{"formula": "trigonal Pt₇Cu₂", "sg": "P3̄1m, #162", "case": "Au-for-Cu substitution, 1 in 6", "xc": "TM", "density of states within about 0.4 eV of the Fermi level [states/eV per atom]": 1.105}
{"formula": "rhombohedral MgCN₂", "sg": "R3̄m, #166", "case": "Bi-for-Mg substitution, 1 in 8", "xc": "r2SCAN+rVV10", "substitution energy [eV]": 6.86}
{"formula": "tetragonal InAl₂P₂Sb", "sg": "I4̄m2, #119", "case": "(1 0 0) surface, 4.1 Å film", "xc": "DFT-LDA", "ionization potential [eV]": 5.05}
{"formula": "orthorhombic ordered InSe₀.₅S₀.₅", "sg": "Pmn2₁, #31", "case": "(1 1 0) surface, 3.8 Å film", "xc": "GGA-PBEsol", "electron affinity [eV]": 4.21}
{"formula": "cubic PdCu₄In", "sg": "F4̄3m, #216", "case": "Zn-for-Cu substitution, 1 in 16", "xc": "DFT-LDA", "density of states within about 0.4 eV of the Fermi level [states/eV per atom]": 0.353}
{"formula": "rhombohedral Ta₄MoS₃Se₇", "sg": "R3m, #160", "xc": "v2-sregTM", "density of states within about 0.4 eV of the Fermi level [states/eV per atom]": 0.539}
{"formula": "Co4Cu", "sg": "I4/m", "case": "(101) surface, 8.9 Å film", "xc": "HSE", "remark": "doubtful: the cells may be in different spin or electronic states, so their differences needn't come from the stated change", "net magnetic moment [μB per atom]": 1.54}
{"formula": "monoclinic ordered CdS₀.₄Se₀.₂Te₀.₄", "sg": "Cm, #8", "case": "(0 1 0) surface, 6.5 Å film", "xc": "HSE", "ionization potential [eV]": 6.02}
{"formula": "SrTl2O2", "sg": "R-3m", "case": "sheet, 2 layers", "xc": "vdW-DF3-opt2", "theoretical smallest direct gap [eV]": 2.089}
{"formula": "In2Te3", "sg": "P1", "case": "sheet, 3 layers", "xc": "rVV10", "mean distance to the nearest neighbour [Å]": 2.868, "height between the outermost atoms [Å]": 27.83, "mean spacing of the layers [Å]": 10.26}
{"formula": "orthorhombic In₅GaP₂Sb₄", "sg": "Pmm2, #25", "case": "Mg-for-In substitution (site 4 of 5), 1 in 10", "xc": "r2SCAN+D3(BJ)", "remark": "doubtful", "net spin moment of the cell [μB]": 0.259, "largest spin moment on one atom [μB]": 0.056}
{"formula": "rhombohedral B₄PAs₂Sb", "sg": "R3m, #160", "case": "Ge-for-B substitution (next to 4 As), 1 in 16", "xc": "optB88-vdW", "remark": "doubtful: it includes the strain energy of another functional's geometry", "substitution energy [eV]": 2.17}
{"formula": "FeCo3", "sg": "R-3m", "case": "(11-20) surface, 3.7 Å film", "xc": "PBEsol+SOC", "net magnetic moment [μB per atom]": 2.03}
{"formula": "trigonal RbLiSnCl₆", "sg": "P312, #149", "xc": "HSE", "lattice constant a [Å]": 6.580, "lattice constant c [Å]": 7.355, "density [g/cm³]": 2.552, "mean distance to the nearest neighbour [Å]": 2.560, "mean distance from Cl to its 2 nearest neighbours [Å]": 2.516}
{"formula": "cubic MgYCu₂", "sg": "Fm3̄m, #225", "xc": "r2SCAN+D3(BJ)+SOC", "density of states within about 0.2 eV of the Fermi level [states/eV per atom]": 0.724, "mean Fermi velocity [10⁵ m/s]": 4.839}
{"formula": "Mg2NbRh4In", "sg": "P4/mmm", "case": "Al substituting for In, 1 in 4", "xc": "SG4", "density of states within about 0.4 eV of the Fermi level [states/eV per atom]": 0.329}
{"formula": "InGaPAs", "sg": "P2", "case": "Pb substituting for In (site 1 of 2), 1 in 6", "xc": "r2SCAN+rVV10", "remark": "doubtful: it includes the strain energy of another functional's geometry", "substitution energy [eV]": 1.64}
{"formula": "BaNi₂Si", "case": "(100) thin film, about 10 Å thick, with Sr for the outermost Ba", "xc": "HISS+SOC", "work function [eV]": 3.18}
{"formula": "tetragonal Fe₄Pt₅Ni", "sg": "P4/mmm, #123", "xc": "GGA-PBEsol", "remark": "without LO-TO splitting", "highest zone-center phonon frequency [cm⁻¹]": 269}
{"formula": "monoclinic FrRbCu₂Te₂", "sg": "Cm, #8", "case": "(0 1 0) surface, 6.5 Å film", "xc": "GGA-PBEsol", "surface energy [J/m²]": 0.34}
{"formula": "trigonal BiSb₂Te₃", "sg": "P3̄m1, #164", "case": "S-for-Te substitution (next to 3 Sb), 1 in 24", "xc": "r2SCAN+D3(BJ)", "substitution energy [eV]": -0.07}
{"formula": "monoclinic Ga₆P₃As₂Sb", "sg": "Pm, #6", "case": "neutral F at an interstitial site, 24-atom cell, from the pure elements", "xc": "SevenNet-l3i5 (machine-learned potential)", "formation energy [eV]": -1.88}
{"formula": "C40 CrSi₂", "xc": "r²SCAN", "volume [Å³ per atom]": 11.6, "experimental value": "volume = 12.02 Å³/atom (diffraction)"}
{"formula": "Mg3Cd4S6Se", "sg": "Cm", "case": "Bi substituting for S (site 2 of 6), 1 in 12", "xc": "BLYP", "remark": "doubtful: it includes the strain energy of another functional's geometry", "substitution energy [eV]": 3.82}
{"formula": "tetragonal LaPdNiSb₂", "sg": "P4/nmm, #129", "case": "(1 0 0) surface, 9.1 Å film", "xc": "r²SCAN", "surface energy [J/m²]": 0.86}
{"formula": "monoclinic CuP₂", "sg": "P2₁/c, #14", "case": "(0 0 1) surface, 10.3 Å film", "xc": "r²SCAN", "surface energy [J/m²]": 1.36}
{"formula": "Pd2B", "sg": "Pnnm", "case": "Ni substituting for Pd, 6.25% Ni", "xc": "HSE", "density of states within about 0.4 eV of the Fermi level [states/eV per atom]": 0.208}
{"formula": "monoclinic Ga₇AlN₅P₃", "sg": "Pm, #6", "case": "neutral N-site vacancy (site 2 of 5), 32-atom cell", "xc": "r²SCAN", "mean outward shift of the defect site's first shell of neighbours [Å]": -0.039, "largest shift of a host atom [Å]": 0.693}
{"formula": "rhombohedral TaVMoC₂", "sg": "R3m, #160", "case": "neutral Mo-site vacancy, 35-atom cell", "xc": "r2SCAN+SOC", "density of states within about 0.4 eV of the Fermi level [states/eV per atom]": 0.507}
{"formula": "monoclinic ordered Sn₀.₂₅Ge₀.₇₅S₀.₅Te₀.₅", "sg": "Pm, #6", "case": "Se-for-S substitution (5-fold site), 1 in 8", "xc": "r2SCAN+SOC", "remark": "doubtful: it includes the strain energy of another functional's geometry", "substitution energy [eV]": 0.02}
{"formula": "orthorhombic MgRhSi₂", "sg": "Cmcm, #63", "case": "(0 1 0) surface, 13.4 Å film", "xc": "GGA-PBEsol", "surface energy [J/m²]": 1.30}
{"formula": "rhombohedral EuCa₆", "sg": "R3̄, #148", "xc": "MACE-MPA-0 (machine-learned potential)", "volume [Å³ per atom]": 42.2}